Calculations on W2MoSi6 (C222) (+1.2% biaxial strain in the (100) plane) with PBEsol yield a volume per atom of 14 A^3/atom.

With PBE, we obtain for B2 HfPt (Pm-3m, No. 221) a unit-cell parameter a of 3.335 Å, a crystallographic density Dx of 16.72 g/cm3 and a mean nearest-neighbor separation of 2.888 Å. In the lab, it shows a = 3.362 Å (CsCl type).

With PBE, we obtain for wurtzite copper monoiodide (uniaxial strain ∥ [0001]: +1.6%, transverse dimensions constant) (remark: doubtful) an ε∞ (isotropic average) of 6.163 and a directionally averaged long-wavelength refractive index of 2.483. In experiments on unstrained CuI (cubic, F-43m), the refractive index is 2.346 (at 589 nm). In experiments on unstrained CuI (zincblende, F-43m), the electronic permittivity is 5.5.

With GW (G0W0 from PBE), we obtain for NaCl-type sodium bromide (pressurized to 3 GPa) a theoretical energy gap of 6.9 eV. As measured, NaBr (rock-salt, Fm-3m) at ambient pressure has a band gap of 7.5 eV (approximate).

Calculations on ordered In0.5Ga0.5AlO3 (R3, No. 146) with MACE-MPA-0 (machine-learned potential) yield a Hill shear modulus of 94.74 GPa, a Hill Young's modulus EH of 244.7 GPa, an elastic constant C11 of 355.3 GPa, an elastic constant C12 of 155.9 GPa, an elastic constant C13 of 108.5 GPa and an elastic constant C33 of 312.8 GPa.

Calculations on Ca2TiRuO6 (Pmm2, No. 25) with MACE-MPA-0 (machine-learned potential) yield a volume per atom of 12 A^3/atom.

Calculations on 21R-SiC (R3m) (+1.5% uniaxial strain along [0001]) with Vashishta (force field) yield a volume per atom of 10 A^3/atom. Measurements on unstrained SiC (P3m1) find a volume of 10.34 Å³/atom (diffraction).

With PET-OMat-S (machine-learned potential), we obtain for ThIr5 (P6/mmm) a volume per atom of 18 A^3/atom. In experiments on ThIr5 (P6/mmm), the volume is 17.48 Å³/atom (diffraction).

Calculations on rocksalt zirconium(III) nitride (Fm-3m, No. 225) with BLYP yield a density of states within about 0.2 eV of the Fermi energy of 0.356 states/eV per atom, a mean magnitude of the group velocity on the Fermi surface of 9.717 10⁵ m/s, a Hill shear modulus of 140.0 GPa, a Hill Young's modulus EH of 349.7 GPa, an elastic constant C11 of 480.9 GPa and an elastic constant C12 of 107.4 GPa. In experiments on ZrN (Fm-3m), the shear modulus is 157 GPa (cubic rocksalt), the Young's modulus is 510 GPa (fcc), the C11 is 471 GPa (295 K, neutron scattering) and the C12 is 88 GPa (rock salt).

Calculations on Cu3Ti4O12 (Im-3, No. 204) with r2SCAN yield a density of states within about 0.4 eV of the Fermi energy of 0.303 states/eV per atom.

Calculations on AsSbSe2Te (R3m, No. 160) with optB88-vdW yield a formation energy of -0.1 eV per atom.

Calculations on BVC2 (P6_3mc, No. 186) with PBEsol yield a unit-cell parameter a of 2.930 Å, a c of 9.450 Å, a crystallographic density Dx of 4.055 g/cm3 and a mean nearest-neighbor separation of 1.728 Å.

Calculations on MoSnS3Se (Pm, No. 6) with HSE06 yield a theoretical energy gap of 0.0 eV.

Calculations on a 2D slab of ordered GeS0.5Se0.5 with r²SCAN+rVV10 (remark: doubtful: it relaxed to a cell whose proportions differ from the given one's by over 8%) yield a directional harmonic mean hole mass ⟨1/mh*⟩⁻¹ of 0.463 m0 and an in-plane ⟨Y2D⟩ of 27.66 N/m.

Calculations on Mg3PAs (Pmm2) (+3% biaxial strain in the (001) plane) with PBEsol yield an elastic strain energy of 13.72 meV atom⁻¹ and an average in-plane normal stress (+ tensile, − compressive) of 3.106 GPa.

With r2SCAN, we obtain for ordered Ge0.625Si0.375 (P3m1, No. 156) (-1.2% [0001] uniaxial strain) a theoretical min. direct gap of 0.506 eV.

Calculations on Hf3GeO8 (P-4m2, No. 115) (lattice parameters set to Hf3ZrO8 values) with PBEsol yield a lowest zone-center optical phonon frequency (negative if imaginary) of -167.6 cm⁻¹.

With PBEsol, we obtain for Zn2GeSiN4 (P21) (+3% biaxial strain in the (001) plane) an elastic strain energy of 22.54 meV atom⁻¹ and an average in-plane normal stress (+ tensile, − compressive) of 11.00 GPa.

With PBEsol, we obtain for antimony sesquioxide (Sb2O3) (Pccn, No. 56) a crystallographic density Dx of 5.947 g/cm3, a mean nearest-neighbor separation of 2.009 Å, a c of 5.384 Å and a mean bond length between the Sb site and its 5 nearest neighbours of 2.218 Å. In experiments on it, the density is 5.67 g/cm³ (valentinite, listed as specific gravity) and a = 4.912, b = 12.47, c = 5.415 Å (beta, orthorhombic valentinite, 300 K, powder neutron diffraction, on the paper's own axes).

Calculations on TiWC (P3m1, No. 156) with PBE yield a density of states within about 0.2 eV of the Fermi energy of 0.325 states/eV per atom and a mean magnitude of the group velocity on the Fermi surface of 2.153 10⁵ m/s.

Calculations on NiAuSi2 (Pmn2_1, No. 31) with PET-OMat-S (machine-learned potential) (remark: without LO-TO splitting) yield a maximum zone-center phonon frequency (no LO-TO splitting) of 375 cm⁻¹.

Calculations on RhCu5Al2 (R-3m, No. 166) with rev-vdW-DF2 yield a formation energy of -0.2 eV per atom.

With PBEsol, we obtain for TaSiC2 (Pmm2, No. 25) a formation energy of 0.4 eV per atom.

Calculations on Pb4Sn2P2O13 (Imm2, No. 44) with PBE yield an effective mass of electrons of 0.22 m0.